Li2HfWO6 (space group R3) | GGA-PBE | elastic modulus C13 78.22 GPa | elastic modulus C33 247.8 GPa | elastic modulus C44 90.22 GPa | Poisson's ratio (Hill) 0.219 | aggregate compressional wave velocity VP 5.661 km/s | isotropic aggregate VS 3.394 km/s
trigonal ordered Mg₀.₅Zn₀.₅O (space group P3m1) | DFT-LDA | effective mass of electrons 0.24 m₀
Ti2Nb (space group P-3m1) | PET-OMat-S (machine-learned potential) | volume 17.8 Å^3/atom
SrCaNb2O6 (space group P4/mmm) | GGA-PBE | elastic modulus C33 351.7 GPa | elastic modulus C44 47.23 GPa | Poisson's ratio (Hill) 0.316 | aggregate compressional wave velocity VP 7.301 km/s | isotropic aggregate VS 3.784 km/s | Debye temperature from elastic constants 533.5 K
trigonal C₇GeSi₆Sn₂ (space group P3m1), biaxially strained by +2.4% in the (0001) plane, cell otherwise fixed | GGA-PBE | theoretical energy gap 0.00 eV
rhombohedral ordered HgTe₀.₅S₀.₅ (space group R3̄m), with the lattice vectors of Pb₂TeS | HSE06 hybrid DFT | theoretical energy gap 0.00 eV
tetragonal O₆PbSr₂Zr (space group P4mm) | DFT-LDA | effective mass of electrons 0.23 m₀
cubic strontium titanate, at 5 gigapascals | GGA-PBE | volume 11.9 Å^3/atom; vs measured: SrTiO3 (Pm-3m) at ambient pressure: volume 11.91 Å³/atom (diffraction)
hexagonal tungsten mononitride (space group P6₃/mmc), +0.75% strain applied along the [11̄00] axis | GGA-PBE | a 2.870 Å | c-axis length 11.58 Å | mass density 15.99 g/cc | avg. NN distance rNN 2.176 Å | d_min(W–first shell) 2.157 Å | maximum first-shell bond length around tungsten 2.237 Å; vs measured: unstrained WN (hexagonal, P-6m2): density 15.94 g/cm³
rhombohedral GaInO₃ (space group R3c) | DFT-LDA | theoretical Eg (direct) 1.718 eV; vs measured: GaInO3 (β-Ga2O3 type, C2/m): band gap 3.3 eV (approximate)
orthorhombic ordered Hf₀.₂₅Ti₀.₇₅O₂ (space group Immm), (001) plane strained biaxially by +1.5% | GGA-PBEsol | volume 11.1 Å^3/atom
trigonal LiNaOS (space group P3m1) | revPBE | effective mass of electrons 0.62 m₀
orthorhombic CuNiRu₂ (space group Pmmm) | LDA (VWN) | density of states within about 0.2 eV of the Fermi energy 1.160 states/eV per atom | mean carrier speed at the Fermi energy 3.350 10⁵ m/s
tetragonal Cs₃F₅Pt (space group P4/mbm) | r2SCAN meta-GGA | theoretical energy gap 3.26 eV
NaCl-type terbium monoselenide | HSE06 hybrid DFT | theoretical energy gap 0.00 eV
monoclinic Ge₃Sn₄ (space group C2/m), (010) plane strained biaxially by +1.2% | GGA-PBE | maximum first-shell bond length around tin 3.739 Å | out-of-plane strain normal to (010) -1.789 %
trigonal GaN₃ScY (space group P3m1) | PET-MAD-S 1.6 (machine-learned potential) | bulk modulus B0 187 GPa
BiSbSe₃, free-standing 2D crystal | PBE+D3 | conduction band minimum below the vacuum level 4.88 eV
Cd4MnSe5 (space group R3m), at 4 GPa | revPBE | volume 27.8 Å^3/atom
MoGeNi (space group I4mm), on the lattice of MoGeSi | optB86b-vdW | density of states within about 0.2 eV of the Fermi energy 1.098 states/eV per atom | mean carrier speed at the Fermi energy 2.847 10⁵ m/s
rhombohedral BrNNaTi (space group R3m) | CHGNet 0.3.0 (machine-learned potential) | volume 16.5 Å^3/atom
orthorhombic ordered Ge₀.₅Si₀.₅O₂ (space group C222₁), biaxially strained by +1% in the (010) plane, cell otherwise fixed | MACE-MPA-0 (machine-learned potential) | energy relative to the unstrained structure 0.424 meV per atom | mean in-plane stress (negative in compression) 0.436 GPa
W4SSe7 (space group P3m1), +1% biaxial strain in the (0001) plane | PBE+D3(BJ) | volume 19.8 Å^3/atom
rhombohedral sodium tantalate (space group R3c) | GGA-PBE | volume 12.2 Å^3/atom; vs measured: NaTaO3 (Pnma): volume 12.54 Å³/atom (diffraction)
zinc-blende BeSe (space group F-43m) | r2SCAN meta-GGA | bulk modulus B0 80 GPa; vs measured: bulk modulus 92.2 GPa
tetragonal ordered In₀.₅Ga₀.₅P (space group P4̄m2) | WC (remark: doubtful: it includes the strain energy of another functional's geometry) | enthalpy of formation -0.28 eV atom⁻¹
monoclinic GaInS₃ (space group C2/m) | r2SCAN meta-GGA | a 15.62 Å | b-axis lattice constant 3.819 Å | c-axis length 7.405 Å | mass density 4.340 g/cc | avg. NN distance rNN 2.429 Å | lattice parameter β (conventional cell) 103.4 °
trigonal ReS₃TeZr (space group P3m1) | PBE+D3(BJ) | a 3.393 Å | c-axis length 12.46 Å | mass density 6.701 g/cc | avg. NN distance rNN 2.528 Å | d_min(Te–first shell) 2.937 Å | maximum first-shell bond length around tellurium 2.937 Å
rhombohedral cadmium bromide (space group R3̄m), with the lattice vectors of CdCl₂ | PBE+D3(BJ) | total (electronic + ionic) dielectric constant 8.0; vs measured: unstrained CdBr2 (R-3m): static permittivity 8.6 (293 K, at 500 kHz)
trigonal ordered Sc₀.₅Ga₀.₅N (space group P3m1), with the lattice vectors of InGaN₂ | DFT-LDA | bulk modulus B0 141 GPa
tetragonal AgGaHf₂O₆ (space group P4/mmm) | GGA-PBEsol | density of states within about 0.2 eV of the Fermi energy 0.440 states/eV per atom
trigonal Ge₂Sc₂Te₅ (space group P3̄m1) | HSE03 | theoretical energy gap 0.99 eV